Simulation summary

| Compound | Space group | Case | Theory | Remark | Conduction-band effective mass [m_e] | experiment |
|---|---|---|---|---|---|---|
| C4H9NO4Se | Pc, no. 7 | P = 1.5 GPa | r²SCAN+D3(BJ) | doubtful | 2.12 | - |
| Hf4ZrSSe9 | P3m1, no. 156 | - | vdW-DF3-opt1 | doubtful: the gap is so narrow that the bands may be inverted | 0.54 | - |
| Cs3NbO4 | Imm2 | - | r2SCAN meta-GGA | - | 0.55 | - |
| Ga3Al2P4Sb | R3m, no. 160 | - | TASK | doubtful | 0.22 | - |
| cubic strontium titanium trioxide | Pm-3m, no. 221 | +4.5% [001]/[110] shear strain | DFT-LDA | - | 0.51 | SrTiO3 (Pm-3m): electron mass = 1.5 mₑ (a cyclotron mass, at a low temperature, by quantum oscillations, on electron-doped single crystals) |
| SrAg2SiS3Se | P1 | - | TASK | - | 0.34 | - |
| B7NP6 | I-4m2 | -1.5% biaxial strain in the (001) plane | DFT (PBEsol) | - | 0.31 | - |
| ordered Mg0.375Zn0.625S | R3m, no. 160 | - | DFT (PBEsol) | - | 0.19 | - |
| CdHg2Zn2Se5 | R3m, no. 160 | ordering with R3m symmetry, 12% of pairs unlike | r2SCAN meta-GGA | doubtful: the gap is so narrow that the bands may be inverted | 0.04 | - |
| Ca2B2SiO7 | P-421m | +2% uniaxial strain along [100], other dimensions held | GLLB-SC | - | 0.56 | - |
| Ga3Se2S | P3m1, no. 156 | +0.75% biaxial strain parallel to (0001) | HSE06+D3 | doubtful: the cell may not be fully relaxed | 0.21 | - |
| Pb3Cd2Se5 | R-3m, no. 166 | - | optPBE-vdW | - | 0.18 | - |